DFT results

Calculations on cubic indium nitride (InN) (F-43m) ((001) plane strained biaxially by -2.4%) with PET-MAD-S 1.6 (machine-learned potential) (remark: without LO-TO splitting) yield a highest Γ-point phonon frequency of 489 cm-1. As measured, InN (F-43m) has a highest zone-centre phonon of 457 cm⁻¹ (film, Raman scattering).
With PET-OMat-S (machine-learned potential), we obtain for wurtzite indium antimonide (P6_3mc) (+1.6% [1-100] uniaxial strain) (remark: without LO-TO splitting) a highest Γ-point phonon frequency of 161 cm-1. Experiment gives unstrained InSb (zincblende, F-43m) a highest zone-centre phonon of 179.6 cm⁻¹ (300 K, polarized micro-Raman).
Calculations on Ti4VC5 (R-3m) with GFN1-xTB (tight binding) (remark: without LO-TO splitting) yield a highest Γ-point phonon frequency of 618 cm-1.
Calculations on tetragonal Mg2RbAsSe (I-4m2) ((001) plane strained biaxially by -1.5%) with PBE+D3(BJ) (remark: without LO-TO splitting) yield a highest Γ-point phonon frequency of 326 cm-1.
Calculations on orthorhombic NiMnF4 (Cmmm) with PBEsol (remark: without LO-TO splitting) yield a highest Γ-point phonon frequency of 441 cm-1.
With rev-vdW-DF2, we obtain for AlBNSb (P3m1) (remark: without LO-TO splitting) a highest Γ-point phonon frequency of 831 cm-1.
Calculations on hexagonal PbPt (P6_3/mmc) with PBE (remark: without LO-TO splitting) yield a highest Γ-point phonon frequency of 155 cm-1.
With PET-MAD-S 1.6 (machine-learned potential), we obtain for orthorhombic Nb3TaC4 (Pmm2) (remark: without LO-TO splitting) a highest Γ-point phonon frequency of 641 cm-1.
With MACE-MPA-0 (machine-learned potential), we obtain for Bi2O2Se (I4/mmm) (-1.6% biaxial strain in the (001) plane) (remark: without LO-TO splitting) a highest Γ-point phonon frequency of 436 cm-1.
Calculations on tetragonal cupric oxide (CuO) (P4_2/mmc) (-1.2% [001] uniaxial strain) with PBE (remark: without LO-TO splitting) yield a highest Γ-point phonon frequency of 537 cm-1. In experiments on unstrained CuO (monoclinic (tenorite), C2/c), the highest zone-centre phonon is 625 cm⁻¹ (powder, 300 K, Raman spectroscopy).
With PBE+D3(BJ), we obtain for matlockite-type bismuth oxyiodide (remark: without LO-TO splitting) a highest Γ-point phonon frequency of 428 cm-1.
Calculations on rhombohedral HgMg4O5 (R-3m) with MACE-MPA-0 (machine-learned potential) (remark: without LO-TO splitting) yield a highest Γ-point phonon frequency of 581 cm-1.